1. K₅BaSrSb₃ (I-4m2, No. 119): r2SCAN meta-GGA direction-averaged hole mass m_h (harmonic mean) 0.719 m_0, maximum phonon frequency at Γ (simulation cell) 133.4 cm-1
2. K₆MnCl₈ (Fm-3m, No. 225): PET-OMat-S (machine-learned potential) heat of formation -1.95 eV atom⁻¹
3. ZrNbN₂(11-20) (P-6m2, No. 187), 4.6 Å film: PET-OMat-S (machine-learned potential) surface energy σ 2.08 J m⁻²
4. SnSe₂, 2D sheet, under +0.5% of biaxial strain in its plane: DFT (PBEsol) electron affinity 5.37 eV
5. Au₃CuSn₄(100) (C2/m, No. 12), 10.8 Å film: DFT-LDA theoretical E_g 0.00 eV
6. NbMoN2 (P-6m2), (11-20) surface, 4.4 Å film: DFT (PBEsol) N(E) within ~0.2 eV of E_F 0.691 states/eV per atom
7. PtI₂ (P-1, No. 2): HSEsol theoretical maximum bandgap in the neighbourhood of the Fermi energy 2.012 eV, theoretical occupied-unoccupied gap 2.012 eV
8. Ag (Fm-3m), (001) surface, 12.4 Å film: PET-MAD-S 1.6 (machine-learned potential) surface energy σ 1.04 J m⁻²; vs experiment: Ag (Fm-3m): mean surface energy 1.12 J/m² (at the melting point)
9. ordered In₀.₂Al₀.₈P₀.₆As₀.₄(11-20) (R3m, No. 160), 6.0 Å film: LAK (remark: doubtful: it includes the strain energy of another functional's geometry) surface energy σ 0.94 J m⁻²
10. TlGaTe₂(100) (I4/mcm, No. 140), 4.2 Å film: HSE06@PBE electron affinity 4.26 eV
11. SiO2 (P21): non-SCC DFTB (tight binding) cell volume per atom 13.9 Å³/atom; vs experiment: SiO2 (P3221): volume 12.56 Å³/atom (diffraction)
12. BaCa₂NBi (P4/mmm, No. 123): DFT (PBEsol) crystallographic density D_x 5.459 g cm⁻³, mean NN distance 2.734 Å, a-axis lattice constant 4.960 Å, c-axis lattice parameter 5.446 Å, average distance d_avg from Ba to the 2 nearest atoms 2.723 Å, average distance d_avg from Ca to the 2 nearest atoms 2.480 Å
13. SnS (Pnma), (010) surface, 4.0 Å film: HSE06@PBE ionisation energy 5.55 eV; vs experiment: SnS (Pnma): ionisation energy 4.71 eV (single crystal, 300 K, XPS)
14. NaInO₂(10-10) (R-3m, No. 166), 5.7 Å film: HSE06@PBE electron affinity 4.98 eV
15. RuNiCu2Al4 (Cmmm): rSCAN N(E) within ~0.4 eV of E_F 0.360 states/eV per atom
16. D019 Ti₃Ga (P6₃/mmc, No. 194), neutral gallium vacancy, 24-atom cell: WC theoretical occupied-unoccupied gap 0.000 eV
17. ordered Sc₀.₅Al₀.₅N (R-3m, No. 166): DFT (PBEsol) theoretical maximum bandgap in the neighbourhood of the Fermi energy 0.698 eV, theoretical occupied-unoccupied gap 0.698 eV
18. LiAgS (I4/mmm, No. 139): DFT (PBE) compression modulus 31 GPa
19. Ca₃SiN (Pm-3m, No. 221): DFT-LDA Poisson's ratio (Voigt–Reuss–Hill average) 0.229, polycrystalline longitudinal elastic wave velocity v_l 6.984 km s⁻¹, polycrystalline transverse sound velocity 4.139 km s⁻¹, Θ_D (elastic) 498.2 K
20. Cu₂WS₄, arsenic substitutional on sulfur in a sheet, 6.25% As: r2SCAN meta-GGA out-of-plane distance between the outermost atoms 2.680 Å, mean dopant-site bond length (CN = 3) 2.395 Å, relative variation of the area per atom 0.365 %
21. RbAuO₂(100) (Cmcm, No. 63), 4.7 Å film: DFT (PBEsol) theoretical E_g 1.60 eV
22. ordered Ge₁.₅Si₁.₅N₄ (P31c, No. 159), neutral nitrogen vacancy (next to 3 Si), 28-atom cell: r2SCAN meta-GGA maximum site-projected spin moment 0.110 Bohr magnetons
23. ordered Sc₀.₅In₀.₅N(110) (P4/mmm, No. 123), 11.4 Å film: DFT (PBE) (remark: doubtful: it includes the strain energy of another functional's geometry) surface energy σ 0.82 J m⁻²
24. In7P2As5 (R3m): HSE06+D4 theoretical maximum bandgap in the neighbourhood of the Fermi energy 0.592 eV, theoretical occupied-unoccupied gap 0.592 eV